Computed values

- epsilon-Fe$_5$Al$_8$: DFT (LDA) DOS within ~0.4 eV of E$_F$ 0.616 states/eV per atom, spin polarisation in the vicinity of the Fermi level -50.20 %, maximum spin magnetic moment on a single atom 1.665 μB
- IrZnGa$_4$ in I4/mcm: DFT (LDA) DOS within ~0.4 eV of E$_F$ 0.425 states/eV per atom
- La$_2$Zn$_5$Sn in P2$_1$/m, neutral La self-interstitial, 32-atom cell: DFT-r2SCAN DOS within ~0.4 eV of E$_F$ 0.418 states/eV per atom
- Y$_5$LuRu$_4$Ni$_2$ in I4/mmm: DFT-PBEsol DOS within ~0.4 eV of E$_F$ 0.551 states/eV per atom, G$_{VRH}$ 50.71 GPa, aggregate Young's modulus Y (VRH) 132.7 GPa, frequency of the highest optical mode at Γ in the computed cell 213.1 cm^-1, ΔH$_{mix}$ relative to Y$_3$Ru$_2$Ni (P4/mmm) and Lu$_3$Ru$_2$Ni (P4/mmm) 1.482 meV per atom, Poisson's ratio ν$_H$ in the Hill approximation 0.308
- TiMo2Ge6 in C222: optB88-vdW DOS within ~0.4 eV of E$_F$ 0.416 states/eV per atom
- Pt$_2$Ge in P31m, Ti on the Ge site (site 1 of 2), 1 in 9: DFT-PBEsol DOS within ~0.4 eV of E$_F$ 0.262 states/eV per atom
- CaLa$_2$SnN in P2/m, P on the N site, 1 in 6: r2SCAN-L DOS within ~0.4 eV of E$_F$ 0.521 states/eV per atom
- Ti3Fe4Ga in P4/mmm, neutral Ti vacancy (14-fold site), 32-atom cell: DFT-r2SCAN (remark: doubtful) DOS within ~0.4 eV of E$_F$ 0.599 states/eV per atom, spin polarisation in the vicinity of the Fermi level -29.27 %, net spin magnetization integrated over the cell 5.938 μB, maximum spin magnetic moment on a single atom 2.101 μB
- Hf3NbMo2N6 in R3, neutral Hf vacancy (site 1 of 3), 48-atom cell: TPSS DOS within ~0.4 eV of E$_F$ 0.365 states/eV per atom
- Fe3Ge in Pm-3m: MS-B86bl DOS within ~0.4 eV of E$_F$ 0.639 states/eV per atom, spin polarisation in the vicinity of the Fermi level -23.85 %, maximum spin magnetic moment on a single atom 2.240 μB; vs observed: ordered moment 2.2 μB (for Fe, magnetization and Mossbauer spectroscopy)
- TaSn$_4$S$_5$Se$_5$ in Cm: r2SCAN+D3(BJ) DOS within ~0.4 eV of E$_F$ 0.127 states/eV per atom
- hcp Ti: rev-vdW-DF2 DOS within ~0.4 eV of E$_F$ 1.380 states/eV per atom
- GeSi4C2 in Cm: GFN1-xTB (tight binding) DOS within ~0.4 eV of E$_F$ 0.184 states/eV per atom
- Ca$_2$Pt$_4$ZnSi$_3$ in P$\bar{4}$m2, neutral Ca-on-Zn antisite, 40-atom cell: r2SCAN+SOC DOS within ~0.4 eV of E$_F$ 0.476 states/eV per atom
- HfCuSn in I4/mmm, Sb on the Sn site, 1 in 10: r2SCAN+rVV10 DOS within ~0.4 eV of E$_F$ 0.319 states/eV per atom
- TiFeSi in P-62m, neutral Ti vacancy, 27-atom cell: DFT-r2SCAN DOS within ~0.4 eV of E$_F$ 0.686 states/eV per atom, spin polarisation in the vicinity of the Fermi level -16.98 %, net spin magnetization integrated over the cell 11.71 μB, maximum spin magnetic moment on a single atom 2.088 μB
- Pt$_2$Sn$_3$ in P6$_3$/mmc, Rh on the Sn site (6-fold site), 5.56% Rh: v2-sregTM DOS within ~0.4 eV of E$_F$ 0.389 states/eV per atom
- HfCoGe in P$\bar{6}$2c, Mn on the Co site (next to 6 Ge and 3 Hf), 1 in 12: DFT (LDA) DOS within ~0.4 eV of E$_F$ 0.477 states/eV per atom, spin polarisation in the vicinity of the Fermi level -5.00 %, maximum spin magnetic moment on a single atom 0.971 μB
- Au in Fm-3m, Li substituting for Au, 1 in 27: DFT-PBEsol (remark: doubtful) DOS within ~0.4 eV of E$_F$ 0.281 states/eV per atom
- La$_3$BiSe$_2$ in P$\bar{3}$m1, Te on the Se site, 1 in 8: WC DOS within ~0.4 eV of E$_F$ 0.523 states/eV per atom
- HfNbO4 in P-421m, neutral Nb vacancy, 24-atom cell: DFT-PBEsol (remark: doubtful: a missing or small moment may come from starting with too little spin, or none) DOS within ~0.4 eV of E$_F$ 0.398 states/eV per atom
- Mg6ZnAl in C2/m, Sn substituting for Zn, 1 in 4: SCAN DOS within ~0.4 eV of E$_F$ 0.373 states/eV per atom
- Sc2Ir in Fd-3m: TM DOS within ~0.4 eV of E$_F$ 0.802 states/eV per atom
- NbSiSe in P4/nmm, As on the Si site, 1 in 8: DFT (LDA) DOS within ~0.4 eV of E$_F$ 0.436 states/eV per atom